r²SCAN+D3(BJ) predicts that ordered LaSBr0.5I0.5 (No. 25) (remark: doubtful: it relaxed to a cell whose proportions differ from the given one's by over 8%) has a formation enthalpy of -2.42 eV per atom. OFR2 predicts that GaAl3N4 (C2/m) (-3% biaxial strain in the (001) plane) has an average volume per atom of 8.2 Å³/atom. r2SCAN gives SrAcInO4 (No. 107) a conduction-band effective mass of 0.33 m₀. r2SCAN predicts that KAlTe2 (No. 122) has a computed energy gap of 2.74 eV. r2SCAN gives AgGa3As2Te2 (P-4m2) an elastic stiffness c33 of 88.17 GPa, an elastic stiffness c44 of 29.20 GPa, a Poisson's ratio (Hill) of 0.300, a polycrystalline longitudinal sound velocity of 4.063 km/s, a transverse wave speed cT in a polycrystalline solid of 2.173 km/s and a θD from elastic constants of 242.3 K. PBEsol gives YScCTe (No. 186) (keeping the YScCSe lattice) a ρab (phonon-limited, 300 K) of 23.51 μΩ-cm, an e-ph resistivity at 300 K (I ∥ c) of 70.29 μΩ-cm, a λ of 0.222 and an electron MFP at 300 K of 10.65 nm. PBEsol predicts that 6H-silicon carbide ((10-10) plane strained biaxially by -0.5%) has an average volume per atom of 10.2 Å³/atom. Measurements on unstrained SiC (6-layer polytype, P63mc) find a volume of 10.36 Å³/atom (diffraction). SG4 predicts that Au2Ag2SnSb (No. 160) has a D(E) averaged from about 0.2 eV below to about 0.2 eV above EF of 0.311 states/eV per atom. r2SCAN predicts that ordered Mg2Sn0.5Si0.5O4 (No. 216) has a formation enthalpy of -2.72 eV per atom. AM05 predicts that cubic boron nitride (+2.4% [001] uniaxial strain) has a computed energy gap of 4.03 eV. Experiment gives unstrained BN (zincblende, F-43m) a band gap of 6.4 eV (300 K). PBEsol gives Zn3Al (No. 65) a bulk resistivity at room temperature of 4.7 μΩ-cm. RPA@r²SCAN predicts that NiPtAl2 (No. 123) has a formation enthalpy of -0.79 eV per atom. PBEsol gives V4W (No. 87) a lowest zone-center optical phonon frequency (negative if imaginary) of 174.9 cm⁻¹. PBEsol+SOC predicts that AuRhO2 (No. 194) (remark: doubtful: the gap is so narrow that the bands may be inverted) has a hole conductivity effective mass (directional harmonic mean) of 3.511 m₀. TASK gives RbBeCl3 (No. 36) a conduction-band effective mass of 0.50 m₀. r2SCAN predicts that Cu7Al (No. 225) (keeping the Rh7Al lattice) has a mean nearest-neighbor separation of 2.683 Å and a mean bond length between the Cu site and its 12 nearest neighbours of 2.683 Å.